Computed values

Li₂UO₃ [No. 65] by r2SCAN+U => average partial charge on lithium by Bader partitioning 0.90 e, average partial charge on uranium by Bader partitioning 2.51 e, average partial charge on oxygen by Bader partitioning -1.44 e
Pd5Bi2 [C2/m] by r²SCAN => average partial charge on palladium by Bader partitioning -0.23 e, average partial charge on bismuth by Bader partitioning 0.58 e
Hg₃OCl₂ [No. 2] by r2SCAN+rVV10 => n-type DOS effective mass 3.2 m_e, effective density of states in the conduction band at 300 K 1.4e+20 cm^-3, energy distance from the lowest conduction band to the next 0.58 eV, hole mass 2.1 m_e, hole DOS effective mass 3.5 m_e, effective density of states in the valence band at 300 K 1.7e+20 cm^-3
NaMn2GaSe4 [Pmn21] by r2SCAN+rVV10 => occupied Se 4p band centre relative to the VBM -2.05 eV
Sc₂PuS₄ [No. 63] by r²SCAN => scandium electric field gradient (Vzz) -1.40 ×10²¹ V/m², EFG asymmetry (Sc) 0.16, Sc quadrupolar coupling constant CQ (absolute value) 7.44 MHz, highest-frequency Sc NQR line 1.59 MHz
U2OsAl3 [P63/mmc] by r²SCAN => occupation n_3p per Al atom 2.0, occupied Al 3p band centre relative to EF -3.28 eV
Sc₅GaSn₃ [No. 193] by r²SCAN => V/N 22 Å³/atom
Ag₂GeS₃ [No. 9] by HSE => computed min. direct gap 1.54 eV, bandgap calculated with spin–orbit coupling (SOC) 1.53 eV [expt.: Ag2GeS3 (Cmc21): smallest direct gap 2.13 eV (powder, UV-vis diffuse reflectance), band gap 1.98 eV (optical absorption edge)]